Simulation summary

Calculations on ordered Sn₀.₁Si₀.₉ (I4̄, #82) with DFT-r2SCAN (remark: without LO-TO splitting) yield a maximum zone-center phonon frequency (no LO-TO splitting) of 505 cm-1.
Calculations on ScAu4 (I4/m) with MACE-MPA-0 (machine-learned potential) (remark: without LO-TO splitting) yield a maximum zone-center phonon frequency (no LO-TO splitting) of 187 cm-1.
With MACE-MPA-0 (machine-learned potential), we obtain for VTiTa₂N₄ (P4mm, #99) (remark: without LO-TO splitting) a maximum zone-center phonon frequency (no LO-TO splitting) of 602 cm-1.
With optB88-vdW, we obtain for nitrogen (C222₁, #20) (remark: without LO-TO splitting) a maximum zone-center phonon frequency (no LO-TO splitting) of 2428 cm-1. In the lab, N2 (Pa-3) shows a highest zone-centre phonon of 2328 cm⁻¹ (Raman).
Calculations on InCu (P63/mmc) (at 20 GPa) with DFT-r2SCAN (remark: without LO-TO splitting) yield a maximum zone-center phonon frequency (no LO-TO splitting) of 327 cm-1.
Calculations on BaAuH3 (R3m) with DFT (LDA) (remark: without LO-TO splitting) yield a maximum zone-center phonon frequency (no LO-TO splitting) of 1635 cm-1.
With DFT-HSE06, we obtain for Hg₂B (P3̄m1, #164) (remark: without LO-TO splitting) a maximum zone-center phonon frequency (no LO-TO splitting) of 592 cm-1.
Calculations on Sn₂YMg (P4/mmm, #123) with DFT-HSE06 (remark: without LO-TO splitting) yield a maximum zone-center phonon frequency (no LO-TO splitting) of 208 cm-1.
Calculations on PtIr (R3̄m, #166) with DFT-r2SCAN (remark: without LO-TO splitting) yield a maximum zone-center phonon frequency (no LO-TO splitting) of 199 cm-1.
With DFT-r2SCAN, we obtain for ZrZnSn2 (P4/mmm) (on the lattice of ZrZnAl2) (remark: without LO-TO splitting) a maximum zone-center phonon frequency (no LO-TO splitting) of 277 cm-1.
With PET-OMat-S (machine-learned potential), we obtain for V₄W₂C₅Si (P3m1, #156) (remark: without LO-TO splitting) a maximum zone-center phonon frequency (no LO-TO splitting) of 729 cm-1.
With DFT-PBEsol, we obtain for ZrSc₂O (P6₃/mmc, #194) (remark: without LO-TO splitting) a maximum zone-center phonon frequency (no LO-TO splitting) of 400 cm-1.
With HSE12s, we obtain for YSc₃O (Pm3̄m, #221) (at 0.5 GPa) (remark: without LO-TO splitting) a maximum zone-center phonon frequency (no LO-TO splitting) of 233 cm-1.
With rev-vdW-DF2, we obtain for 1T-hafnium ditelluride (at 1.5 GPa) (remark: without LO-TO splitting) a maximum zone-center phonon frequency (no LO-TO splitting) of 187 cm-1.
With DFT-HSE06, we obtain for V₅NbHf₂S₁₂ (P1, #1) ((001) in-plane biaxial strain of +2.4%) (remark: without LO-TO splitting) a maximum zone-center phonon frequency (no LO-TO splitting) of 428 cm-1.
Calculations on GaIn₅P₅As (P3m1, #156) ((112̄0) in-plane biaxial strain of +1%) with DFT-r2SCAN (remark: without LO-TO splitting) yield a maximum zone-center phonon frequency (no LO-TO splitting) of 354 cm-1.
With DFT-PBEsol, we obtain for LaCu2Ni3 (P6/mmm) (remark: without LO-TO splitting) a maximum zone-center phonon frequency (no LO-TO splitting) of 301 cm-1.
Calculations on AlGa₂InAs₄ (I4̄, #82) with DFT-PBEsol (remark: without LO-TO splitting) yield a maximum zone-center phonon frequency (no LO-TO splitting) of 339 cm-1.
With DFT-r2SCAN, we obtain for lanthanum tantalate (C2/m, #12) (remark: without LO-TO splitting) a maximum zone-center phonon frequency (no LO-TO splitting) of 813 cm-1. Experiment gives LaTaO4 (P21/c) a highest zone-centre phonon of 832 cm⁻¹ (polycrystal, 97.5% dense, infrared reflectivity fit).
Calculations on Ag₂BaBr₈ (I422, #97) (+2% uniaxial deformation along [110]) with DFT-PBEsol (remark: without LO-TO splitting) yield a maximum zone-center phonon frequency (no LO-TO splitting) of 215 cm-1.
With DFT-HSE06, we obtain for Ni₂ZrCd (P4/mmm, #123) (remark: without LO-TO splitting) a maximum zone-center phonon frequency (no LO-TO splitting) of 217 cm-1.
With DFT-r2SCAN, we obtain for PdLaSi (I4₁md, #109) (+2.25% uniaxial deformation along [110]) (remark: without LO-TO splitting) a maximum zone-center phonon frequency (no LO-TO splitting) of 303 cm-1.
With MACE-MPA-0 (machine-learned potential), we obtain for Ca₄AsSbO (I4mm, #107) ((100) in-plane biaxial strain of +0.8%) (remark: without LO-TO splitting) a maximum zone-center phonon frequency (no LO-TO splitting) of 358 cm-1.
With SevenNet-l3i5 (machine-learned potential), we obtain for PbSc₂ (P6₃/mmc, #194) (remark: without LO-TO splitting) a maximum zone-center phonon frequency (no LO-TO splitting) of 192 cm-1.
With DFT-r2SCAN, we obtain for Ir₂ZrHfAs₂ (P4̄m2, #115) (remark: without LO-TO splitting) a maximum zone-center phonon frequency (no LO-TO splitting) of 244 cm-1.
With HISS, we obtain for NiAs-type SnPt (P6₃/mmc, #194) ((0001) in-plane biaxial strain of -1.5%) (remark: without LO-TO splitting) a maximum zone-center phonon frequency (no LO-TO splitting) of 195 cm-1.
With DFT-r2SCAN, we obtain for LaYO3 (P3m1) (remark: without LO-TO splitting) a maximum zone-center phonon frequency (no LO-TO splitting) of 492 cm-1.
Calculations on Al₃Cu₃Ag₂ (R32, #155) with PET-OMAD-S (machine-learned potential) (remark: without LO-TO splitting) yield a maximum zone-center phonon frequency (no LO-TO splitting) of 357 cm-1.
With HISS, we obtain for arsenopyrite-type FeAsTe (-3% uniaxial deformation along [010]) (remark: without LO-TO splitting) a maximum zone-center phonon frequency (no LO-TO splitting) of 368 cm-1.
With DFT-PBEsol, we obtain for TiCsO₆Br (P312, #149) (at the lattice parameters of CsTiO₆I) (remark: without LO-TO splitting) a maximum zone-center phonon frequency (no LO-TO splitting) of 641 cm-1.
With DFT-PBEsol, we obtain for BiLu₂Te (R3̄m, #166) (remark: without LO-TO splitting) a maximum zone-center phonon frequency (no LO-TO splitting) of 142 cm-1.
With DFT-r2SCAN, we obtain for AlGa3P3Sb (P3m1) (remark: without LO-TO splitting) a maximum zone-center phonon frequency (no LO-TO splitting) of 434 cm-1.